A15 Nb₃Sn [Pm3̄n] by GGA-PBE => lattice constant a 5.316 Å; vs measured: a = 5.295 Å (powder, 300 K, synchrotron X-ray diffraction)
Y₂PtZn [P4/mmm], Al_Zn center, 1 in every 8 substituted by GGA-PBE => lattice constant a 3.558 Å, lattice constant c 7.012 Å, mean distance from the doped site to its 14 nearest neighbours 3.290 Å, change in volume per atom 0.245 %
SnSi₃CGe₃ [Cm] by GGA-PBEsol => lattice constant a 7.677 Å, lattice constant b 7.614 Å, lattice constant c 6.499 Å, density 4.633 g/cm³, mean distance to the nearest neighbour 2.142 Å, β of the conventional cell 125.2 °
Ti₅V₃Si₈ [Cmmm] by r²SCAN => lattice constant a 8.456 Å, lattice constant b 14.96 Å, lattice constant c 3.495 Å
ordered InP₀.₂₅As₀.₂₅Sb₀.₅ [Cm], biaxially strained by +3% in the ordered crystal's own (001) plane by GGA-PBEsol => lattice constant a 15.15 Å, lattice constant b 4.552 Å, lattice constant c 7.483 Å
ordered Hf₀.₄Ti₀.₆N [R3̄m], C_N center (next to 3 Hf and 3 Ti), x_C = 6.67% by GGA-PBE => lattice constant a 3.104 Å, lattice constant c 37.81 Å, mean distance from the doped site to its 6 nearest neighbours 2.170 Å, change in volume per atom 0.539 %
ordered In₀.₈Ga₀.₂Sb [Imm2] by GGA-PBEsol => lattice constant a 4.553 Å, lattice constant b 22.70 Å, lattice constant c 6.400 Å, density 5.713 g/cm³, mean distance to the nearest neighbour 2.747 Å, shortest distance between two atoms 2.653 Å
C14 YOs₂, Gd_Y center, 1 in every 12 substituted by GGA-PBEsol => lattice constant a 5.252 Å, lattice constant c 8.810 Å, mean distance from the doped site to its 16 nearest neighbours 3.143 Å, change in volume per atom 0.084 %
BiSbSeTe₂ [P2₁/m], As_Te center (next to 2 Bi and 1 Sb), x_As = 25% by PBE+D3(BJ) => lattice constant a 7.188 Å, lattice constant b 4.184 Å, lattice constant c 9.915 Å, mean distance from the doped site to its 3 nearest neighbours 2.800 Å, change in volume per atom -5.365 %
ZnAl₂Se₂Te₂ [C2], Si_Al center (site 1 of 2), x_Si = 10% by GGA-PBEsol => lattice constant a 8.134 Å, lattice constant b 11.16 Å, lattice constant c 5.808 Å, mean distance from the doped site to its 4 nearest neighbours 2.544 Å, change in volume per atom 0.030 %
CdSnS₃ [R3̄], Bi_Cd center, 1 in every 6 substituted by GGA-PBE => lattice constant a 6.676 Å, lattice constant c 18.25 Å, mean distance from the doped site to its 3 nearest neighbours 2.784 Å, change in volume per atom 2.670 %
ScAl3N4 [Pmm2], Si substituting for Al (site 1 of 2), 8.33% Si by GGA-PBE => lattice constant a 3.170 Å, lattice constant b 6.440 Å, lattice constant c 4.494 Å, mean distance from the doped site to its 4 nearest neighbours 1.794 Å, change in volume per atom -1.008 %
Li4Rh2HgSi [R3m], In substituting for Si, 1 in 4 by LDA => lattice constant a 4.210 Å, lattice constant c 20.96 Å, mean distance from the doped site to its 8 nearest neighbours 2.664 Å, change in volume per atom 2.847 %
GaAl3As4 [P-3m1], Ge substituting for Al (site 2 of 2), 1 in 12 by GGA-PBEsol => lattice constant a 3.731 Å, lattice constant c 12.21 Å, mean distance from the doped site to its 6 nearest neighbours 2.671 Å, change in volume per atom 0.652 %
BiInS₃, Sn_In center in a sheet, 1 in every 7 substituted by GGA-PBEsol => lattice constant a 3.891 Å, height between the outermost atoms 6.326 Å, mean distance from the doped site to its 6 nearest neighbours 2.731 Å, change in area per atom 0.150 %
filled skutterudite LaRu₄P₁₂, Ni_Ru center, 1 in every 8 substituted by r²SCAN => lattice constant a 8.069 Å, mean distance from the doped site to its 6 nearest neighbours 2.336 Å, change in volume per atom -0.596 %
NbReS₃Te [P3m1], P_Te center, 1 in every 4 substituted by PBE+D3(BJ) => lattice constant a 3.265 Å, lattice constant c 12.07 Å, mean distance from the doped site to its 3 nearest neighbours 2.411 Å, change in volume per atom -0.949 %
ordered YTa₀.₅Nb₀.₅O₄ [P2], N_O center (site 3 of 4), x_N = 12.5% by r²SCAN => lattice constant a 5.068 Å, lattice constant b 5.427 Å, lattice constant c 5.472 Å, mean distance from the doped site to its nearest neighbour 1.978 Å, change in volume per atom 1.647 %
WSn2 [P6222] by GGA-PBE => lattice constant a 5.246 Å, lattice constant c 7.525 Å
LuAu2In [Fm-3m], Ga substituting for In, 1 in 8 by GGA-PBE => lattice constant a 6.914 Å, mean distance from the doped site to its 8 nearest neighbours 2.926 Å, change in volume per atom -0.747 %
VTaC₂ [R3̄m], Hf_Ta center, x_Hf = 14.3% by GGA-PBE => lattice constant a 3.084 Å, lattice constant c 14.93 Å, mean distance from the doped site to its 6 nearest neighbours 2.239 Å, change in volume per atom 0.701 %
HfZrTiN₃ [C2], O_N center (site 2 of 3), 1 in every 15 substituted by GGA-PBEsol => lattice constant a 5.427 Å, lattice constant b 9.423 Å, lattice constant c 3.138 Å, mean distance from the doped site to its 6 nearest neighbours 2.310 Å, change in volume per atom 0.188 %
wurtzite GaSb [P63mc] by GGA-PBEsol => lattice constant a 4.306 Å, lattice constant c 7.098 Å, density 5.579 g/cm³, mean distance to the nearest neighbour 2.642 Å, shortest distance between two atoms 2.642 Å; vs measured: GaSb (zincblende, F-43m): density 5610 kg/m³ (298 K)
cubic GeTe [Fm3̄m] by GGA-PBEsol => lattice constant a 5.887 Å, density 6.519 g/cm³, mean distance to the nearest neighbour 2.943 Å, mean distance from Te to its 6 nearest neighbours 2.943 Å; vs measured: a = 6.01 Å (rocksalt), density 6.14 g/cm³ (halite)